Simulation summary

formula; symmetry; case; theory; remark; result; lab value
CsSn₂Br₅; #140; ε_[110] = -1.5%, uniaxial; r2SCAN; doubtful; hole eff. mass (directional harmonic avg.) 1.883 mₑ; -
SbS; #164; +0.5% equibiaxial strain in (0001); r2SCAN+D4; -; average volume per atom 26.0 Å³/atom; -
Zn₂Hg₂SSe₃; #113; -; r2SCAN; -; CBM effective mass 0.05 mₑ; -
BaAg2As2; I4/mmm; at 1 GPa; PBEsol; -; density of states within about 0.2 eV of the Fermi energy 0.401 states/eV per atom; -
YInOSe₂; #129; -; LAK; doubtful: it includes the strain energy of another functional's geometry; E_form -1.99 eV atom⁻¹; -
RbCd₄P₂Sb; #166; -; PET-OMat-S (machine-learned potential); -; E_form -0.18 eV atom⁻¹; -
C22H8S6; P-1; -; rVV10; without LO-TO splitting; highest-frequency Γ mode without LO–TO splitting 3126 cm⁻¹; -
CaN₆; #70; -3.6% (100) biaxial strain, out-of-plane dimension fixed; SCAN; -; computed electronic band gap 3.80 eV; -
Ag₅S₂Cl; #12; -; HSE06; -; average volume per atom 21.5 Å³/atom; -
OsO₄; #121; at p = 2 GPa; r2SCAN+D3(BJ); -; average volume per atom 14.0 Å³/atom; OsO4 (C2) at ambient pressure: volume = 16.43 Å³/atom (diffraction)
BaZrS3; I4/mcm; -; PET-MAD-S 1.6 (machine-learned potential); -; "Voigt–Reuss–Hill shear modulus 29.66 GPa; polycrystalline Young's modulus (Hill) 78.76 GPa; elastic constant C11 116.5 GPa; elastic constant C12 50.22 GPa; elastic constant C13 50.76 GPa; elastic constant C33 154.6 GPa"; BaZrS3 (Pnma): Young's modulus = 84.2 GPa (single crystal, nanoindentation)
NdZnIn₃; #107; -; mBEEF; doubtful: it includes the strain energy of another functional's geometry; E_form -0.41 eV atom⁻¹; -